First-principles data

[r2SCAN+rVV10, corrected for spin-orbit coupling] Heusler Ni2VSn: formation energy per atom = -0.15 eV/atom
[HSEsol] spinel trisilicon tetranitride: formation energy per atom = -1.21 eV/atom; vs experimental value: formation enthalpy -776 kJ/mol (powder, oxide melt drop solution calorimetry)
[LAK] Ti5Si3 (pentatitanium trisilicide) (P63/mcm): formation energy per atom = -0.76 eV/atom; vs experimental value: formation enthalpy -138.4 kcal/mol (298 K)
[vdW-DF-cx] NaI (sodium iodide) (Fm-3m): formation energy per atom = -1.30 eV/atom; vs experimental value: formation enthalpy -288 kJ/mol (298 K)
[optB88-vdW] wurtzite cadmium(II) selenide (P63mc): formation energy per atom = -0.59 eV/atom; vs experimental value: formation enthalpy -146.8 kJ/mol (α, 298.15 K, Knudsen/torsion effusion)
[r2SCAN+D3] marcasite chromium diantimonide (remark: D3 may have made this false): formation energy per atom = -0.13 eV/atom
[HSE] TlHgCl3 (Pnma): formation energy per atom = -0.89 eV/atom
[vdW-DF3-opt2] CsH2PO4 (caesium dihydrogen phosphate) (P21/m): formation energy per atom = -1.93 eV/atom; vs experimental value: formation enthalpy -374 kcal/mol (298 K)
[PBE0] ZrB12 (zirconium dodecaboride) (Fm-3m): formation energy per atom = -0.21 eV/atom
[HSE] RuGa2 (Fddd): formation energy per atom = -0.54 eV/atom; vs experimental value: formation enthalpy -123 kJ/mol (give or take 0.017, by direct synthesis calorimetry)
[vdW-DF-cx] scheelite-type barium tungsten oxide (I41/a): formation energy per atom = -2.74 eV/atom; vs experimental value: formation enthalpy -402 kcal/mol (298 K)
[optB88-vdW] C14 ScFe2: formation energy per atom = -0.30 eV/atom
[r²SCAN] Bi6Cu3S10I (Pnma): formation energy per atom = -0.39 eV/atom
[GGA-PBE] KAg2PS4 (I-42m): formation energy per atom = -0.49 eV/atom
[DFT-LDA] PbFCl-type barium chlorofluoride: formation energy per atom = -3.54 eV/atom
[RPBE] epsilon-iron monosilicide: formation energy per atom = -0.44 eV/atom; vs experimental value: formation enthalpy -78.5 kJ/mol (298 K)
[LAK] Ni3TeO6 (trinickel tellurate) (R3): formation energy per atom = -1.37 eV/atom; vs experimental value: formation enthalpy -1265 kJ/mol, or -1.311 eV/atom (powder, 298 K, transpiration vapour pressure)
[MACE-MPA-0 (a learned potential that was trained on PBE), at its own relaxed structure and not DFT's] CsCl-type RhGa: formation energy per atom = -0.70 eV/atom; vs experimental value: formation enthalpy -146 kJ/mol (give or take 0.024, by direct synthesis calorimetry)
[RPBE] Tl2CdSnSe4 (I-42m): formation energy per atom = -0.45 eV/atom
[revPBE+D3] Pb5(PO4)3Cl (lead chloride phosphate) (P63/m): formation energy per atom = -1.85 eV/atom
[vdW-DF3-opt2] Ca3Fe2Si3O12 (Ia-3d): formation energy per atom = -2.76 eV/atom; vs experimental value: formation enthalpy -5761.6 kJ/mol (andradite, 298 K)
[r2SCAN+D3] rock-salt strontium monoxide (Fm-3m): formation energy per atom = -3.05 eV/atom; vs experimental value: formation enthalpy -3.068 eV/atom (NaCl type, 298 K)
[GGA-PBE] L12 PdAu3: formation energy per atom = -0.07 eV/atom; vs experimental value: PdAu3 (alloy, Fm-3m): formation enthalpy -32 kJ/mol (298 K, direct reaction calorimetry)
[GGA-PBE] δ-molybdenum mononitride (P63mc): formation energy per atom = -0.40 eV/atom; vs experimental value: MoN (phase not stated): formation enthalpy -17 kcal/mol
[DFT-LDA] filled skutterudite PrFe4P12: formation energy per atom = -0.76 eV/atom
[GGA-PBEsol] Zr5Pb3 (P63/mcm): formation energy per atom = -0.33 eV/atom; vs experimental value: formation enthalpy -404 kJ/mol (give or take 0.032, by direct synthesis calorimetry)
[BEEF-vdW] L12 YbIn3: formation energy per atom = -0.32 eV/atom
[GGA-PBE] cubic perovskite strontium titanium trioxide: formation energy per atom = -3.14 eV/atom; vs experimental value: formation enthalpy -398.9 kcal/mol
[r2SCAN+rVV10, corrected for spin-orbit coupling] Tl3AsS4 fangite: formation energy per atom = -0.32 eV/atom
[RPBE] zinc-blende copper monochloride (F-43m): formation energy per atom = -0.35 eV/atom; vs experimental value: formation enthalpy -135 kJ/mol, or -0.7 eV/atom (cubic)
[GGA-PBE] Ba4Ga4SnSe12 (P-421c): formation energy per atom = -1.19 eV/atom
[HSEsol] apatite pentacalcium fluoride triphosphate: formation energy per atom = -3.21 eV/atom; vs experimental value: formation enthalpy -13744 kJ/mol for Ca10(PO4)6F2 (fluoroapatite, single crystal, 298 K)